Simulation summary

With SevenNet-0 (machine-learned potential), we obtain for hexagonal aluminum diboride (AlB2) (space group #191) a V/N of 8.6 Å³ per atom.

With DFT (PBEsol), we obtain for TaAl (space group Pm-3m) a V/N of 16.3 Å³ per atom.

Calculations on monoclinic Ga2AlP2Sb (space group #8) with vdW-DF yield an electron band mass of 0.07 mₑ.

With DFT (r2SCAN), we obtain for tetragonal MoRu2 (space group #139) a basal-plane ρλ of 4.190 10⁻¹⁶ Ω m² and a c-axis resistivity–mean free path product of 5.262 10⁻¹⁶ Ω m².

With DFT (r2SCAN), we obtain for yuanjiangite (AuSn) (+2% biaxial strain in the (11-20) plane) a density of states N(E) averaged over approximately EF ± 0.2 eV of 0.318 states/eV per atom, a ⟨vF⟩ of 11.70 10⁵ m/s, an elastic strain energy of 4.547 meV atom⁻¹ and an average in-plane normal stress (+ tensile, − compressive) of 1.663 GPa.

With SevenNet-l3i5 (machine-learned potential), we obtain for CaGaC (space group P4/nmm) (remark: doubtful: the cell is unstable against strain in DFT) a shear modulus (VRH average) of 24.97 GPa, a Young's modulus E in the Hill approximation of 65.73 GPa, an elastic tensor component C11 of 79.28 GPa, an elastic tensor component C12 of 57.96 GPa, an elastic tensor component C13 of 32.68 GPa and an elastic tensor component C33 of 133.7 GPa.

With PET-MAD-S 1.6+D3(BJ) (machine-learned potential), we obtain for 6H-silicon carbide (space group #186) (started as P63mc) a heat of formation of -0.36 eV atom⁻¹. In the lab, SiC (P63mc) shows a formation enthalpy of -65.2 kJ/mol (6H, 298 K).

With TPSS, we obtain for NaCl-type barium selenide a calculated energy gap of 2.09 eV. Experiment gives it a band gap of 3.58 eV.

With DFT (PBEsol), we obtain for Hf2Pd (space group I4/mmm) (+1% biaxial strain in the (001) plane, other dimensions held) an average nearest-neighbour interatomic distance of 2.869 Å, a shortest Pd–neighbor distance in the first coordination shell of 2.869 Å and a maximum first-shell Pd–neighbour separation r_max of 2.869 Å.

Calculations on tetragonal Sb2AlP3 (space group #119) with DFT (PBEsol) (remark: without LO-TO splitting) yield an ω_max(Γ) of 423 1/cm.

Calculations on hcp titanium with DFT (r2SCAN) yield a V/N of 17.3 Å³ per atom. When it is measured, the volume is 17.64 Å³/atom (diffraction).

Calculations on thallium indium disulfide-II with DFT (PBEsol) (remark: without LO-TO splitting) yield an ω_max(Γ) of 268 1/cm.